Calculated properties

When AgHfTe (P4/nmm, No. 129) is calculated with r²SCAN (remark: the magnetic order is undecided), the net spin moment is 0.12 μB/atom.
We ran r²SCAN on GePt$_{7}$ (I4mm, No. 107) and found that its mass per unit volume is 19.19 g cm⁻³, its energy relative to competing phases is 9 meV per atom, its E$_{coh}$ is 5.61 eV atom⁻¹ and its electronic DOS g(E$_{F}$) is 0.72 per eV per atom.
We ran r²SCAN on the (001) surface of Mn8Co13Sb8 (I-4m2) and found that its surface formation energy is 1.44 J/m^2.
We ran r²SCAN on Hf$_{3}$Rh$_{4}$Si$_{4}$ (Immm, No. 71) and found that its V/N is 15.4 Å^3/atom.
We ran r²SCAN on Sr2Pd12P7 (P-3) and found that its net spin moment is 0.00 μB/atom.
We ran r2SCAN+U on HgMoO$_{4}$ (mercury(II) molybdate) (I4$_{1}$/a, No. 88) and found that its V/N is 13.0 Å^3/atom. In experiments on HgMoO4 (C2/c), the volume is 13.58 Å³/atom (diffraction).
We ran HSE on SrLaZnSbO6 (P21) and found that its calculated min. direct gap is 4.35 eV and its calculated band-gap energy (incl. SOC) is 4.35 eV.
When Fe$_{3}$GaRh$_{2}$ (P4/mmm, No. 123) is calculated with r²SCAN, the V/N is 12.8 Å^3/atom.
We ran r2SCAN+rVV10 on Bi$_{2}$NaO$_{8}$Ti$_{2}$Tl (P2$_{1}$, No. 4) and found that its mass per unit volume is 7.31 g cm⁻³, its energy relative to competing phases is 46 meV per atom and its E$_{coh}$ is 5.14 eV atom⁻¹.
We ran r2SCAN+U on Ni3Rh2O6 (C2/m) and found that its calculated min. direct gap is 1.52 eV and its calculated band-gap energy (incl. SOC) is 1.45 eV.
We ran r²SCAN on Al$_{4}$Cu$_{2}$Li$_{4}$Se$_{16}$Zn$_{7}$ (I$\bar{4}$2m, No. 121) and found that its mass per unit volume is 4.53 g cm⁻³, its energy relative to competing phases is 72 meV per atom and its E$_{coh}$ is 3.32 eV atom⁻¹.
When GeO$_{12}$Rb$_{2}$Te$_{3}$ (P$\bar{3}$1m, No. 162) (no spin) is calculated with r2SCAN+U, the enthalpy of formation is -1.51 eV atom⁻¹.